crystal; space group; case; functional; remark; result; lab value
HgCdSTe; R3m; Ag substitutional on Cd, sublattice concentration 1/7; LDA; doubtful; "net spin moment of the cell 0.001 μB; largest spin moment on one atom 0.000 μB"; -
SiGe5N8; Pm; neutral N vacancy (site 1 of 8), 28-atom cell; PBE+D3(BJ); doubtful: the moment doesn't fit the electron count, so bands are partly filled on this k-mesh; "net spin moment of the cell 0.867 μB; largest spin moment on one atom 0.202 μB"; -
Mo; Im-3m; (111) surface, 4.6 Å film; LDA (VWN); -; computed band gap 0.00 eV; bulk Mo (Im-3m): band gap = 0 eV (a metal, no gap)
ZnMgSe2; P4/mmm; -; PET-OMat-S (machine-learned potential); -; "highest zone-centre vibration of the computed cell 221.1 cm⁻¹; energy of mixing from MgSe and ZnSe in the Fm-3m structure 7.832 meV/atom"; -
TiZn2O4; P4322; Zr substitutional on Ti, sublattice concentration 1/4; r2SCAN; -; "lattice constant a 6.060 Å; lattice constant c 8.458 Å; mean distance from the doped site to its 6 nearest neighbours 2.093 Å; change in volume per atom 2.369 %"; -
Mo3WSe6Te2; P3m1; neutral Te vacancy (site 2 of 2), 36 atoms per supercell; HSE06@PBE; doubtful; computed widest gap near the Fermi level 0.643 eV; -
SnSi5Ge6; P3m1; neutral Sn antisite on the Ge site (site 6 of 6), 36-site supercell, all Δμ = 0 relative to the elemental phases; PET-OMat-S (machine-learned potential); -; defect formation energy 0.36 eV; -
L12 Ni3Fe; Pm-3m; -; PBE; doubtful: the cell and its end members may not have kept one structure; energy of mixing from Fe and Ni in the Fm-3m structure -128.1 meV/atom; -
pyrite-type SiP2; Pa-3; (001) surface, 5.7 Å film; PBEsol; doubtful; work function 4.79 eV; -
Bi4Sb4S6TeSe5; Pm; -; MACE-MPA-0+D3(BJ) (machine-learned potential); -; energy of formation -0.38 eV/atom; -
TiZrO4; I-4m2; (100) facet, film thickness 5.8 Å; HSE06; -; ionization energy 7.60 eV; -
Mo2WSi6; C222; neutral W vacancy, 36-site supercell, all Δμ = 0 relative to the elemental phases; r2SCAN+SOC; doubtful: it includes the strain energy of another functional's geometry; defect formation energy 2.65 eV; -
Hf2Ti2C3N; R-3m; (11-20) surface, 7.9 Å film; PBEsol; -; "mean distance to the nearest neighbour 2.118 Å; distance between the film's outermost nuclei 6.474 Å; shortest distance between two atoms 1.994 Å"; -
SnCuF6; P-1; -; r2SCAN; -; largest spin moment on one atom 0.805 μB; -
InAlN2; P3m1; -; RPBE; -; volume 13.4 Å³/atom; -
Ca3SrSi8; C222; -; r2SCAN; -; mean distance from Ca to its 12 nearest neighbours 3.212 Å; -
Ti3ZrCrN5; Cm; -; WC; -; computed band gap 0.00 eV; -
PdNiCo2Fe4; Pmma; -; PBEsol; -; "density 9.207 g/cm³; mean distance to the nearest neighbour 2.485 Å; lattice constant a 5.100 Å; lattice constant b 3.515 Å; lattice constant c 10.19 Å; mean distance from Ni to its 12 nearest neighbours 2.517 Å"; -
Au2In3Sb; R3m; under +2% of biaxial strain in the (0001) plane (on the ordered crystal's own axes); PBE+D3(BJ); doubtful; density of states within about 0.4 eV of the Fermi level 0.331 states/eV per atom; -
SnSi3Ge4; P-43m; -; PBEsol; -; bulk modulus 72 GPa; -
Li6CdBr8; Fm-3m; -; PBE+D3(BJ); doubtful; hole mass (harmonic mean over directions) 1.183 m_e; -
Sn3GeSSe7; Pm; -; PBE+D3(BJ); -; volume 24.4 Å³/atom; -
Pd6LiNa; C2/m; Pt substitutional on Pd (next to 3 Li, 1 Na and 8 Pd), biaxial ε∥ = +2% on (001) ≡ {101}_tet, 4.17% Pt; PBEsol; -; "lattice constant a 8.940 Å; lattice constant b 3.932 Å; lattice constant c 7.531 Å; mean distance from the doped site to its 12 nearest neighbours 2.739 Å; change in volume per atom 0.130 %"; -
IrWO6; P4/mmm; -; r2SCAN; -; "lattice constant a 5.353 Å; lattice constant c 3.776 Å"; -